First-principles data

formula	space group	system	experiment	theory	remark	result
Mg2Cd3Te5	Cm	-	Cd0.6Mg0.4Te (alloy, F-43m): band gap 2.35 eV (film, 5 K)	HSEsol	-	theoretical widest gap near the Fermi level 2.021 eV; theoretical gap between filled and empty levels 2.021 eV
kusachiite (Bi2CuO4)	-	point defect Zn_Bi, 1 in 8	undoped Bi2CuO4 (P4/ncc): band gap 1.75 eV	r²SCAN+rVV10	not the ground state	theoretical widest gap near the Fermi level 0.475 eV; theoretical gap between filled and empty levels 0.000 eV
GaAl3N4	Cc	point defect As_N (site 4 of 4), 1 in 16	GaAl3N4 (alloy, P63mc): band gap 5.2 eV (film, doped, 295 K, photoluminescence)	HSE06	-	theoretical widest gap near the Fermi level 1.821 eV; theoretical gap between filled and empty levels 1.821 eV
3R-CuAlO2	-	-	-	DD-r²SCANH	-	theoretical widest gap near the Fermi level 4.015 eV; theoretical gap between filled and empty levels 4.015 eV
MgPb4Se5	C2/m	neutral point defect Vac_Se (site 3 of 3), 30-atom cell	-	HSE06	-	theoretical widest gap near the Fermi level 0.433 eV; theoretical gap between filled and empty levels 0.430 eV
Ag2HgSe2	P-1	point defect Au_Ag, 1 in 14	-	HSE06	-	theoretical widest gap near the Fermi level 1.431 eV; theoretical gap between filled and empty levels 1.431 eV
Ag2FeGeSe4	Pmn21	neutral point defect Vac_Se (site 3 of 3), 32-atom cell	-	HSE06	-	theoretical widest gap near the Fermi level 0.869 eV; theoretical gap between filled and empty levels 0.869 eV; net spin moment of the cell 0.000 μB; largest spin moment on one atom 3.482 μB
CsCuCdSe2	Cmme	point defect I_Se, 1 in 12	-	HSE06	-	theoretical widest gap near the Fermi level 0.912 eV; theoretical gap between filled and empty levels 0.383 eV; net spin moment of the cell 1 μB; largest spin moment on one atom 0.146 μB
Ba2SrCl6	Immm	point defect Sc_Sr, 1 in 4	-	AM05	-	theoretical widest gap near the Fermi level 4.326 eV; theoretical gap between filled and empty levels 0.000 eV
Ga5Al3Sb8	Cmm2	point defect Si_Sb (next to 3 Al and 1 Ga), 1 in 16	-	HSE06	-	theoretical widest gap near the Fermi level 0.995 eV; theoretical gap between filled and empty levels 0.000 eV
Ba2Se3	Cmc21	point defect Ca_Ba, 1 in 12	-	r²SCANh	-	theoretical widest gap near the Fermi level 2.180 eV; theoretical gap between filled and empty levels 2.180 eV
MgMnVP2O8F2	P-1	neutral point defect Va_O (site 4 of 4), 30-atom cell	-	HSE06	doubtful	theoretical widest gap near the Fermi level 1.345 eV
BaTiO3	P21/m	point defect Sc_Ba, 1 in 6	undoped BaTiO3 (tetragonal, P4mm): band gap 3.2 eV (approximate)	HSE06	-	theoretical widest gap near the Fermi level 3.762 eV; theoretical gap between filled and empty levels 1.593 eV; net spin moment of the cell 1 μB; largest spin moment on one atom 0.575 μB
Al8NP7	P-4m2	-	-	GW (G0W0@r²SCAN)	-	theoretical widest gap near the Fermi level 1.714 eV; theoretical gap between filled and empty levels 1.714 eV
MgY2Te4	I41/amd	-	-	PBEsol+U	-	theoretical widest gap near the Fermi level 0.513 eV; theoretical gap between filled and empty levels 0.513 eV
Be2Cu4Sn2PS7	Cm	far pair	-	HSE06	-	theoretical widest gap near the Fermi level 0.752 eV; theoretical gap between filled and empty levels 0.000 eV
trirutile MgBi2O6	-	point defect P_Bi, 1 in 8	MgBi2O6 (P42/mnm): optical gap 1.8 eV (at an unstated temperature, on a degenerate n-type polycrystal)	HSE06	doubtful	theoretical widest gap near the Fermi level 0.848 eV
NaSrLaF6	P3	-	-	GW (G0W0@HSE06)	-	theoretical widest gap near the Fermi level 11.51 eV; theoretical gap between filled and empty levels 11.51 eV
Ga12Al9Ge2P19	P1	middle pair	-	HSE06	-	theoretical widest gap near the Fermi level 1.700 eV; theoretical gap between filled and empty levels 0.000 eV
In5Ga3Te2Se6	P3m1	-	-	DD-r²SCANH	-	theoretical widest gap near the Fermi level 1.002 eV; theoretical gap between filled and empty levels 1.002 eV
KGeF2Cl	P21/m	neutral point defect K_i, 40-atom cell	-	HSE06	-	theoretical widest gap near the Fermi level 3.808 eV; theoretical gap between filled and empty levels 0.000 eV
fergusonite YNbO4	C2/c	P substituting for O (3-fold site), 1 in 16	undoped YNbO4 (C2/c): optical gap 4.3 eV (luminescence excitation spectrum)	DD-RSH-CAM	-	theoretical widest gap near the Fermi level 2.266 eV; theoretical gap between filled and empty levels 2.266 eV; net spin moment of the cell 1 μB; largest spin moment on one atom 0.454 μB
antiferrodistortive SrTiO3	-	point defect Se_Ti, 1 in 8	SrTiO3 (perovskite, I4/mcm): band gap 3.25 eV (single crystal, 8 K, time-gated photoluminescence)	r2SCAN	-	theoretical widest gap near the Fermi level 1.192 eV; theoretical gap between filled and empty levels 1.192 eV
Pb6SnS7	R-3	-	-	HSE06	-	theoretical widest gap near the Fermi level 0.661 eV; theoretical gap between filled and empty levels 0.661 eV
MoO3	Pnna	-	MoO3 (α): band gap 3.0 eV (approximate, reported values vary from 2.7 to 3.2 eV)	HSE06	-	theoretical widest gap near the Fermi level 2.770 eV; theoretical gap between filled and empty levels 2.770 eV
alpha-V2O5	-	-	band gap 2.1 eV	HISS	doubtful: it relaxed to a cell whose proportions differ from the given one's by over 8%	theoretical widest gap near the Fermi level 4.543 eV; theoretical gap between filled and empty levels 4.543 eV
Cd5HgTe6	R3	neutral Cd vacancy (site 1 of 3), 24-atom cell	-	HSE06	doubtful: a hybrid seldom loses a moment, so this one has probably kept a false state from its start	theoretical widest gap near the Fermi level 1.054 eV; theoretical gap between filled and empty levels 0.000 eV; net spin moment of the cell 0.000 μB; largest spin moment on one atom 0.006 μB
Ba2LaTaO6	R-3	point defect Cs_Ba, 12.5% Cs	-	HSE06	-	theoretical widest gap near the Fermi level 4.901 eV; theoretical gap between filled and empty levels 0.000 eV; net spin moment of the cell 1 μB; largest spin moment on one atom 0.083 μB
BaLaNO	Pmc21	-	-	r²SCAN0	-	theoretical widest gap near the Fermi level 2.825 eV; theoretical gap between filled and empty levels 2.825 eV
YTlSeTe	R3m	-	-	HISS	-	theoretical widest gap near the Fermi level 1.680 eV; theoretical gap between filled and empty levels 1.680 eV
Ga6Al2P7Sb	P1	-	-	revTPSS	-	theoretical widest gap near the Fermi level 0.845 eV; theoretical gap between filled and empty levels 0.845 eV
RbH3O2	Cc	point defect P_O (3-fold site), 1 in 12	-	HSE06	-	theoretical widest gap near the Fermi level 2.329 eV; theoretical gap between filled and empty levels 1.651 eV; net spin moment of the cell 1 μB; largest spin moment on one atom 0.364 μB